We ran HSE06@PBE on Ga2PAs [No. 156] and found that its computed band gap is 1.62 eV. In the lab, Ga2PAs (alloy, F-43m) shows a band gap of 2.0 eV (300 K).
We ran DFT (r2SCAN) on the gold aluminum telluride AuAlTe2 [No. 164] and found that its energy of formation is -0.11 eV per atom.
We ran DFT (PBEsol) on the Li-Mg-Ag compound LiMg2Ag [No. 225] (ε_[111] = +0.75%, uniaxial) and found that its density of states within about 0.2 eV of the Fermi level is 0.334 states/eV per atom, its mean Fermi velocity is 10.49 10⁵ m/s, its energy relative to the unstrained cell is 0.268 meV/atom and its uniaxial stress, positive in tension is 0.660 GPa.
We ran DFT (LDA) on the silver aluminum telluride AgAlTe2 [No. 166] and found that its density of states within about 0.2 eV of the Fermi level is 0.374 states/eV per atom and its mean Fermi velocity is 5.258 10⁵ m/s.
When a sheet of GeBi2Te4 (+2% uniaxial strain along a shortest lattice vector, other dimensions held) is calculated with PW91, the electron affinity is 4.35 eV.
When BaRh2 [Fd-3m] is calculated with DFT (PBE), the Poisson's ratio (Hill average) is 0.351, the longitudinal speed of sound in a polycrystal is 3.949 km/s, the transverse speed of sound in a polycrystal is 1.892 km/s and the elastic Debye temperature is 228.7 K. Experimentally, it has a Debye temperature of 178 K (calorimetric, T³ term of the low-temperature heat capacity).
We ran revPBE on the lutetium yttrium aluminum oxide Lu2YAlO6 [No. 87] and found that its mean electron mass is 0.37 electron masses.
We ran DFT (PBEsol) on ZrSi5C4Ge2 [No. 156] and found that its energy of formation is 0.16 eV per atom.
We ran DFT (PBE) on Ge3Si5 [Cmm2] (at 6 GPa) and found that its computed band gap is 0.33 eV.
We ran DFT (LDA) on h-BN [No. 194] (+1.5% biaxial strain in (0001), no Poisson relaxation) and found that its energy relative to the unstrained cell is 13.23 meV/atom and its mean in-plane stress, positive in tension is 15.85 GPa.
When Li4Fe4As3Bi [No. 99] (in the ferromagnetic phase) is calculated with rVV10, the density of states within about 0.4 eV of the Fermi level is 0.661 states/eV per atom, the spin polarisation near the Fermi level is -28.18 % and the largest spin moment on one atom is 0.399 μB.
When Mn3Pt3Ni2 [P4mm] is calculated with DFT (PBEsol) (remark: not the ground state), the density of states within about 0.2 eV of the Fermi level is 1.094 states/eV per atom, the spin polarisation near the Fermi level is 2.96 % and the largest spin moment on one atom is 3.221 μB.